hexagonal NiSb$_{3}$Zr$_{5}$ (P6$_{3}$/mcm, no. 193) | DFT (PBE) | net spin moment 0.00 μB per atom
cubic CrF$_{6}$RbTl$_{2}$ (Fm-3m, no. 225) | PBE+U | net spin moment 0.30 μB per atom
trigonal Bi$_{2}$Cs$_{2}$Ni$_{2}$O$_{7}$ (P-3m1, no. 164) | PBE+U | net spin moment 0.00 μB per atom
VWO5 (Amm2) | r2SCAN meta-GGA | net spin moment 0.13 μB per atom
monoclinic As$_{4}$CoMn (P2/m, no. 10), ε$_{biax}$ = -1% in the (001) plane | DFT (PBEsol) | net spin moment 0.14 μB per atom
orthorhombic B$_{6}$Eu$_{2}$Rh$_{8}$Sr (Fmmm, no. 69) | PBE+U | net spin moment 0.82 μB per atom
PdNi (P-6m2), +1.5% biaxial strain in the (10-10) plane, other dimensions held | DFT (PBE) | net spin moment 0.57 μB per atom
cubic Al$_{2}$Mn (Fm-3m, no. 225) | vdW-DF-cx | net spin moment 0.89 μB per atom
tetragonal O$_{6}$RuSr$_{2}$Zr (I4/m, no. 87), ε$_{biax}$ = -4.5% in the (001) plane | DFT-LDA | net spin moment 0.17 μB per atom
L10 FeNi (P4/mmm, no. 123), at 10 GPa | AM05 | net spin moment 1.55 μB per atom [experimental value: FeNi (alloy, Fm-3m) at ambient pressure: saturation moment per atom 1.64 μB (magnetic induction)]
V2SbTe (P-6m2) | DFT (PBEsol) (remark: not the ground state) | net spin moment 0.83 μB per atom
rhombohedral FeLa$_{2}$LiO$_{6}$ (R-3, no. 148), ε$_{biax}$ = -2.4% in the (0001) plane | DFT (PBEsol) | net spin moment 0.30 μB per atom
ZnCo3C (Pm-3m) | DFT-LDA | net spin moment 0.19 μB per atom
tetragonal FeMnPt$_{6}$ (P4/mmm, no. 123) | DFT (PBE) | net spin moment 1.10 μB per atom
Co4Pt3Pd (Pmmm), at 16 GPa | DFT (PBEsol) | net spin moment 1.05 μB per atom
trigonal CHfV (P3m1, no. 156) | DFT (PBEsol) | net spin moment 0.13 μB per atom